Calculated properties

Calculations on K2Al2SeS3 (Cm) with DFT-HSE06 yield a direction-averaged hole mass mh (harmonic mean) of 0.682 mₑ.
With DFT-PBEsol, we obtain for V4MnCrAl2 (P-4m2) (1 + 1 superlattice) a N(E) within ~0.4 eV of EF of 1.119 states/eV per atom.
Calculations on WB2 (tungsten diboride) (R-3m) with DFT-PBEsol yield a theoretical electronic band gap of 0.00 eV. As measured, WB2 (P63/mmc) has a band gap of 0 eV (metallic, no gap).
Calculations on PrFeGe3 (I4mm) with DFT-PBEsol yield a lattice parameter along the a axis of 4.237 Å, a c of 9.805 Å, a crystal density of 7.825 g cm⁻³, a mean nearest-neighbour distance of 2.425 Å and an avg. distance from Pr to its 17 NNs of 3.239 Å.
Calculations on CdGeP2 (cadmium germanium phosphide) (R3m) with DFT-PBEsol yield a N(E) within ~0.4 eV of EF of 0.268 states/eV per atom.
Calculations on TaAu4Ag (P4/mmm) with PET-MAD-S 1.6 (machine-learned potential) yield a V/N of 17.6 A^3/atom.
With PET-OMat-S (machine-learned potential), we obtain for Ba2ZrTiO6 (Cmcm) (2 + 2 superlattice) a V/N of 14.1 A^3/atom.
Calculations on SrCdSb2 (P4/nmm) with PET-OMAD-S (machine-learned potential) yield a V/N of 28.4 A^3/atom.
Calculations on Mn2Al4GaGe (P-3m1) (2 + 2 superlattice) with PET-OMat-S (machine-learned potential) yield a V/N of 14.9 A^3/atom.
With DFT-r2SCAN, we obtain for Pd5Pt5Ru2 (Pmmm) (1 + 1 superlattice) a V/N of 14.9 A^3/atom.
With DFT-r2SCAN, we obtain for SnMoO4 (I41md) a N(E) within ~0.4 eV of EF of 0.157 states/eV per atom, a spin polarisation in the vicinity of the Fermi level of 99.40 % and a max. atomic spin moment ms of 1.774 Bohr magnetons.
Calculations on NbW3 (Immm) with DFT-HSE06 yield a N(E) within ~0.4 eV of EF of 0.330 states/eV per atom.
Calculations on BaGaSnH (P3m1) with TASK yield an effective mass of electrons of 0.05 mₑ.
With MACE-MPA-0 (machine-learned potential), we obtain for KAuAl2O4 (P-6m2) (1 + 1 superlattice) a V/N of 11.6 A^3/atom.
Calculations on Li2Cd2Ag (P4/m) (1 + 1 superlattice) with DFT-PBEsol yield a V/N of 17.0 A^3/atom.
Calculations on RuIrNi4Al2C (P4mm) (1 + 1 superlattice) with DFT-PBEsol yield a N(E) within ~0.4 eV of EF of 0.663 states/eV per atom.